Task: estimate the PET-OMat-S (machine-learned potential) result for Si3P4 (P63/m, hexagonal) (P = 3 GPa).
Answer: atomic volume 21.0 Å^3/atom

Task: estimate the MACE-MPA-0 (machine-learned potential) result for Mg3Zn5O8 (Cm).
Answer: E_form -2.00 eV/atom

Task: estimate the DFT-PBE result for KMgSb (P4/nmm).
Answer: lattice constant a 4.842 Å, cell parameter along the c axis 8.342 Å, D_calc 3.145 g cm⁻³, mean nearest-neighbour (NN) spacing 3.178 Å, shortest bond length from K to its first coordination sphere 3.644 Å and longest K–X distance (X = first-shell neighbor) 3.797 Å
Experiment gives it a = 4.812, c = 8.202 Å.

Task: estimate the PW91 result for intermetallic IrTi (Pm-3m, cubic).
Answer: electronic DOS in a window of about ±0.2 eV centered on the Fermi energy 1.722 states/eV per atom

Q: What does PET-MAD-S 1.6 (machine-learned potential) give for K2Sn2O3 (potassium tin oxide) (I213, cubic) (under biaxial strain of -0.8% in the (111) plane)?
A: The strain energy is 0.481 meV per atom and the avg. in-plane stress (+ = tension) is -0.485 GPa.

Q: What does DFT-PBEsol give for 14H-SiC (P3m1)?
A: The lattice constant a is 3.081 Å, the cell parameter along the c axis is 35.26 Å, the D_calc is 3.216 g cm⁻³, the mean nearest-neighbour (NN) spacing is 1.886 Å and the closest interatomic contact involving silicon is 1.885 Å.
When SiC (P3m1) is measured, a = 3.08, c = 35.277 Å (diffraction). When SiC (phase not stated) is measured, the density is 3.2 g/cm³ (fiber).

Q: What does LDA (VWN) give for A15 trivanadium silicide (Pm-3n, cubic)?
A: The electronic DOS in a window of about ±0.2 eV centered on the Fermi energy is 1.555 states/eV per atom.

Q: What does AM05 give for ordered Ba0.5Sr0.5HfO3 (P4/mmm, tetragonal)?
A: The calculated energy gap is 3.59 eV.

Q: What does PBE+D3(BJ) give for ordered W0.75Mo0.25S0.5Te1.5 (Pm, monoclinic) (under biaxial strain of -1% in the (001) plane)?
A: The lattice constant a is 6.185 Å, the unit-cell parameter b is 3.331 Å, the cell parameter along the c axis is 13.32 Å, the D_calc is 8.944 g cm⁻³, the mean nearest-neighbour (NN) spacing is 2.582 Å and the shortest bond length from Mo to its first coordination sphere is 2.414 Å.

Q: What does DFT-r2SCAN give for intermetallic YCd3 (Fm-3m, cubic) (P = 1 GPa)?
A: The lattice constant a is 7.096 Å, the D_calc is 7.923 g cm⁻³, the mean nearest-neighbour (NN) spacing is 3.073 Å, the shortest bond length from Y to its first coordination sphere is 3.073 Å, the longest Y–X distance (X = first-shell neighbor) is 3.073 Å and the dilatation ΔV/V is -1.454 %.
When YCd3 (Fm-3m) at ambient pressure is measured, a = 7.412 Å (diffraction).

Q: What does PET-MAD-S 1.6+D3(BJ) (machine-learned potential) give for TaNbP2 (Imm2)?
A: The bulk modulus B is 173 GPa.

Q: What does AM05 give for B1 hafnium carbide (remark: without LO-TO splitting)?
A: The highest-frequency Γ mode without LO–TO splitting is 454 cm^-1.

Q: What does WC give for AgTe2Se (I4/mmm, tetragonal) (uniaxial strain ε = -3% along [001])?
A: The electronic DOS in a window of about ±0.2 eV centered on the Fermi energy is 0.524 states/eV per atom, the mean magnitude of the group velocity on the Fermi surface is 7.235 10⁵ m/s and the longitudinal stress in uniaxial tension (+) or compression (−) is -3.550 GPa.

Task: estimate the DFT-r2SCAN result for ordered Si0.5Ge0.5 (P3m1, trigonal).
Answer: calculated energy gap 0.71 eV
In the lab, Si0.5Ge0.5 (alloy, amorphous) shows an optical gap of 1.43 eV (film, hydrogenated a-Si,Ge:H, about 50 at.% Ge, magnetron sputtered, Tauc plot).

Q: What does DFT-r2SCAN give for aluminum antimonide (AlSb) (R-3m, rhombohedral) (P = 2 GPa) (remark: doubtful: the k-mesh, or the interpolation on it, may be too coarse)?
A: The lattice constant a is 3.220 Å, the cell parameter along the c axis is 14.61 Å, the mean nearest-neighbour (NN) spacing is 3.064 Å, the shortest bond length from Sb to its first coordination sphere is 3.064 Å and the longest Sb–X distance (X = first-shell neighbor) is 3.220 Å.

Q: What does DFT-PBEsol give for In3Sn (C2/m)?
A: The lattice constant a is 5.800 Å, the unit-cell parameter b is 3.281 Å, the cell parameter along the c axis is 10.99 Å, the D_calc is 7.426 g cm⁻³, the mean nearest-neighbour (NN) spacing is 3.252 Å and the β (conventional cell) is 97.92 deg.

Task: estimate the MACE-MPA-0 (machine-learned potential) result for CuAu-ordered Ga0.5In0.5P (P-4m2, tetragonal) (P = 1.5 GPa).
Answer: atomic volume 23.3 Å^3/atom

Q: What does DFT-PBEsol give for Ru6Ge2Si (P-6, hexagonal) (under biaxial strain of +0.5% in the (0001) plane)?
A: The electronic DOS in a window of about ±0.2 eV centered on the Fermi energy is 0.807 states/eV per atom, the strain energy is 0.877 meV per atom and the avg. in-plane stress (+ = tension) is 2.054 GPa.

Task: estimate the DFT-HSE06 result for ZrSiC2 (P3m1, trigonal).
Answer: calculated Eg^dir 1.344 eV

Task: estimate the DFT (LDA) result for Co3Ni2Si10 (cobalt nickel silicide) (C2/m, monoclinic) (+1.5% shear deformation between [010] and [001]).
Answer: electronic DOS in a window of about ±0.4 eV centered on the Fermi energy 0.208 states/eV per atom, strain energy 0.640 meV per atom and σ_shear 1.105 GPa

Q: What does DFT-PBEsol give for manganese gallium nitride (Mn3GaN) (Pm-3m, cubic) (spin-paired calculation)?
A: The electronic DOS in a window of about ±0.4 eV centered on the Fermi energy is 1.379 states/eV per atom and the energy referenced to the solution from a ferromagnetic initial guess is 102.9 meV per Mn atom.

Task: estimate the r2SCAN+rVV10 result for CuSn3O4 (copper tin oxide) (P4mm, tetragonal).
Answer: lattice constant a 3.803 Å, cell parameter along the c axis 8.998 Å, D_calc 6.173 g cm⁻³, mean nearest-neighbour (NN) spacing 2.114 Å, shortest bond length from O to its first coordination sphere 1.935 Å and longest O–X distance (X = first-shell neighbor) 2.231 Å

Q: What does LAK give for ZnGeN2 (P3m1) (+2.4% biaxial strain in the (10-10) plane, other dimensions held) (remark: doubtful: the gap is so narrow that the bands may be crossed or inverted)?
A: The calculated Eg^dir is 0.081 eV.
In experiments on unstrained ZnGeN2 (Pna21), the band gap is 3.4 eV (direct).

Q: What does PBE+D3(BJ) give for palladium thiophosphate (Pd3P2S8) (P-3m1, trigonal) (under biaxial strain of -1.5% in the (0001) plane)?
A: The directionally averaged hole effective mass (harmonic mean) is 1.141 m_e, the strain energy is 1.093 meV per atom and the avg. in-plane stress (+ = tension) is -0.479 GPa.